First-principles data

- Al4SSeTe2 (P3m1): PBE+D3(BJ) (remark: without LO-TO splitting) highest phonon wavenumber at q = 0 (without LO–TO splitting) 455 cm-1
- AgAu2 (Immm), -1.5% biaxial strain in the (001) plane: DFT-LDA (remark: without LO-TO splitting) highest phonon wavenumber at q = 0 (without LO–TO splitting) 161 cm-1
- B3GaP2Sb2 (R3m): SevenNet-l3i5 (machine-learned potential) (remark: without LO-TO splitting) highest phonon wavenumber at q = 0 (without LO–TO splitting) 815 cm-1
- wurtzite magnesium telluride, (0001) in-plane biaxial strain of +2.4%, no out-of-plane cell relaxation: DFT (PBEsol) (remark: without LO-TO splitting) highest phonon wavenumber at q = 0 (without LO–TO splitting) 245 cm-1
- Hg2Se3TeZn2 (Fmm2): DFT (PBE) (remark: without LO-TO splitting) highest phonon wavenumber at q = 0 (without LO–TO splitting) 189 cm-1
- wurtzite SiGe (P63mc), -4.5% uniaxial strain along [11-20], other dimensions held: vdW-DF-C09 (remark: without LO-TO splitting) highest phonon wavenumber at q = 0 (without LO–TO splitting) 427 cm-1 [experiment: Si0.5Ge0.5 (diamond-type random alloy, Fd-3m): highest zone-centre phonon = 490 cm⁻¹ (film, 300 K, Raman scattering)]
- Bi2GeTe4 (I-4m2): DFT-LDA (remark: without LO-TO splitting) highest phonon wavenumber at q = 0 (without LO–TO splitting) 107 cm-1 [experiment: Bi2GeTe4 (R-3m): highest zone-centre phonon = 152 cm⁻¹ (single crystal, 300 K, Raman scattering)]
- RbZn4As3 (P4/mmm), +1.5% biaxial strain in the (001) plane: PET-OMat-S (machine-learned potential) (remark: without LO-TO splitting) highest phonon wavenumber at q = 0 (without LO–TO splitting) 205 cm-1
- SrCuN (strontium copper nitride) (P63/mmc): r2SCAN meta-GGA (remark: without LO-TO splitting) highest phonon wavenumber at q = 0 (without LO–TO splitting) 287 cm-1
- Ti3TaCo8 intermetallic (R3m): SevenNet-l3i5 (machine-learned potential) (remark: without LO-TO splitting) highest phonon wavenumber at q = 0 (without LO–TO splitting) 337 cm-1
- Al2NP (P3m1), ε_biax = +2% in the (0001) plane: PET-MAD-S 1.6 (machine-learned potential) (remark: without LO-TO splitting) highest phonon wavenumber at q = 0 (without LO–TO splitting) 662 cm-1
- MgCdZn2S4 (magnesium cadmium zinc sulfide) (P3m1), (0001) in-plane biaxial strain of +2%, no out-of-plane cell relaxation: DFT (PBEsol) (remark: without LO-TO splitting) highest phonon wavenumber at q = 0 (without LO–TO splitting) 359 cm-1
- In2GaAlO6 (indium gallium aluminum oxide) (P-6m2): revPBE+D3(BJ) (remark: without LO-TO splitting) highest phonon wavenumber at q = 0 (without LO–TO splitting) 730 cm-1
- PbCd2S3 (lead cadmium sulfide) (Imm2): SevenNet-l3i5 (machine-learned potential) (remark: without LO-TO splitting) highest phonon wavenumber at q = 0 (without LO–TO splitting) 250 cm-1
- HfPtS4 (P2/m): PBE+D3(BJ) (remark: without LO-TO splitting) highest phonon wavenumber at q = 0 (without LO–TO splitting) 347 cm-1
- Pt2Si (I4/mmm), +1.6% biaxial strain in the (110) plane: PET-MAD-S 1.6 (machine-learned potential) (remark: doubtful; without LO-TO splitting) highest phonon wavenumber at q = 0 (without LO–TO splitting) 312 cm-1
- alpha-quartz SiO2 (P3221), -3% biaxial strain in the (0001) plane: BKS (force field) (remark: without LO-TO splitting) highest phonon wavenumber at q = 0 (without LO–TO splitting) 1230 cm-1 [experiment: unstrained SiO2 (P3221): highest zone-centre phonon = 1157 cm⁻¹ (1.5 K, infrared reflectivity fit)]
- TaWCP (P3m1): PET-OMAD-S (machine-learned potential) (remark: without LO-TO splitting) highest phonon wavenumber at q = 0 (without LO–TO splitting) 710 cm-1
- C4HfSi3 (P3m1): SevenNet-0 (machine-learned potential) (remark: without LO-TO splitting) highest phonon wavenumber at q = 0 (without LO–TO splitting) 849 cm-1
- ThZn2 (P6/mmm), +2.4% shear strain between [1-100] and [11-20]: PET-MAD-S 1.6 (machine-learned potential) (remark: without LO-TO splitting) highest phonon wavenumber at q = 0 (without LO–TO splitting) 177 cm-1
- c-hafnium(IV) oxide: DFT (PBE) (remark: without LO-TO splitting) highest phonon wavenumber at q = 0 (without LO–TO splitting) 572 cm-1 [experiment: HfO2 (monoclinic, P21/c): highest zone-centre phonon = 774 cm⁻¹ (highest Raman-active mode, Raman spectroscopy)]
- MoReS4 (molybdenum rhenium sulfide), ultrathin sheet, both in-plane lattice constants changed by +1.6%: DFT (PBE) (remark: without LO-TO splitting) highest phonon wavenumber at q = 0 (without LO–TO splitting) 412 cm-1
- ScAlAs2 (scandium aluminum arsenide) (P4/mmm): SevenNet-l3i5 (machine-learned potential) (remark: without LO-TO splitting) highest phonon wavenumber at q = 0 (without LO–TO splitting) 241 cm-1
- 4H-carborundum (P63mc), under uniaxial strain of +1% in the [11-20] direction: DFT (PBEsol) (remark: without LO-TO splitting) highest phonon wavenumber at q = 0 (without LO–TO splitting) 904 cm-1 [experiment: unstrained SiC (3C (zinc blende), F-43m): highest zone-centre phonon = 797.5 cm⁻¹ (292 K, FTIR reflectance)]